Simulation summary

Calculations on IrIn6Sn2O8 (space group Fm-3m) with PBE yield a volume of 16.6 Å³/atom.
With PBE, we obtain for zirconium silicate (space group P2_1/m) a volume of 11.2 Å³/atom. In the lab, ZrSiO4 (I41/amd) shows a volume of 10.93 Å³/atom (diffraction).
Calculations on Al3PAs2 (space group Imm2) (uniaxial [100] strain of -1%) with revPBE yield a volume of 22.9 Å³/atom.
Calculations on ThCr2Si2-type BaRh2As2 with AM05 yield a volume of 20.7 Å³/atom.
With PET-MAD-S 1.6 (machine-learned potential), we obtain for SnGe9 (space group Imm2) (+1.6% uniaxial strain along [001]) a volume of 24.3 Å³/atom.
With SevenNet-0+D3(BJ) (machine-learned potential), we obtain for Ga2TeSe (space group P-6m2) a volume of 27.1 Å³/atom.
Calculations on DyFePd4 (space group P-6m2) with PBEsol yield a volume of 17.0 Å³/atom.
With LDA, we obtain for CdSnO2 (space group P4mm) (under 1.5 GPa) a volume of 15.6 Å³/atom.
With MACE-MPA-0 (machine-learned potential), we obtain for Pb2GaNbO6 (space group P4/mmm) (+1% biaxial strain in the (100) plane) a volume of 13.4 Å³/atom.
With PBE, we obtain for Fe3RhN (space group Pm-3m) (+1.6% isotropic strain within the (111) plane) (remark: doubtful) a volume of 11.6 Å³/atom.
Calculations on In6N5P (space group P3m1) (+0.8% isotropic strain within the (0001) plane) with PBEsol yield a volume of 17.0 Å³/atom.
Calculations on PbRhPAs (space group P3m1) with PBEsol yield a volume of 23.2 Å³/atom.
Calculations on 4H-silicon carbide with SCAN yield a volume of 10.3 Å³/atom. Measurements on SiC (R3m) find a volume of 10.35 Å³/atom (diffraction).
With PW91, we obtain for cristobalite-type germanium dioxide (space group P4_12_12) a volume of 15.8 Å³/atom. When GeO2 (P42/mnm) is measured, the volume is 9.26 Å³/atom (diffraction).
With PBE, we obtain for zinc-blende tin carbide (space group F-43m) a volume of 16.5 Å³/atom.
Calculations on ruthenium diselenide (space group Pa-3) with optB88-vdW yield a volume of 18.2 Å³/atom. In the lab, it shows a volume of 17.42 Å³/atom (diffraction).
With PBEsol, we obtain for Ta3TiSi8 (space group C222) (uniaxial [010] strain of -2.4%) a volume of 14.1 Å³/atom.
With PBE, we obtain for Pt2GeSi (space group Pmc2_1) (-1% isotropic strain within the (001) plane) a volume of 16.0 Å³/atom.
With r2SCAN, we obtain for Ag2PbSiO4 (space group P-3m1) (under 4 GPa) a volume of 14.2 Å³/atom.
Calculations on Mn2IrPd (space group P4/mmm) with PBE yield a volume of 14.1 Å³/atom.
With PBEsol, we obtain for RhPt (space group R-3m) a volume of 14.3 Å³/atom.
Calculations on HfCrN2 (space group P-6) with PBEsol yield a volume of 10.6 Å³/atom.
Calculations on iron monoboride (space group Pnma) (uniaxial [010] strain of +1.2%) with PBEsol yield a volume of 7.7 Å³/atom. Experimentally, unstrained FeB (Pnma) has a volume of 8.23 Å³/atom (300 K, diffraction).
Calculations on CsPbI2Br (space group P4/mmm) with PBEsol yield a volume of 46.0 Å³/atom. Experimentally, CsPbI2Br (P21/m) has a volume of 48.16 Å³/atom (295 K, diffraction).
Calculations on Li3Al2 (space group R-3m) with MACE-MPA-0 (machine-learned potential) yield a volume of 15.9 Å³/atom.
Calculations on Mo2SSe3 (space group P3m1) (+2% isotropic strain within the (0001) plane) with PET-OMAD-S+D3(BJ) (machine-learned potential) yield a volume of 18.6 Å³/atom.
Calculations on rock-salt lanthanum monotelluride (space group Fm-3m) with r2SCAN yield a volume of 34.2 Å³/atom. In experiments on LaTe (Fm-3m), the volume is 33.11 Å³/atom (diffraction).
Calculations on pyrargyrite (silver thioantimonite) (under 0.5 GPa) with PBE yield a volume of 23.2 Å³/atom. Experimentally, Ag3SbS3 (R3c) at ambient pressure has a volume of 21.94 Å³/atom (diffraction).
Calculations on Tc2FeAs (space group I-4) with PBE yield a volume of 14.0 Å³/atom.
Calculations on Ti2Pt2SiGe (space group P-4m2) with PBE yield a volume of 17.5 Å³/atom.
Calculations on CdSb (space group Pbca) (+0.75% biaxial strain in the (001) plane) with PBE+D3 yield a volume of 29.6 Å³/atom. Measurements on unstrained CdSb (Pbca) find a volume of 28.46 Å³/atom (diffraction).
With PET-OMat-S (machine-learned potential), we obtain for bcc cobalt a volume of 11.0 Å³/atom. As measured, Co (Fm-3m) has a volume of 11.13 Å³/atom (diffraction).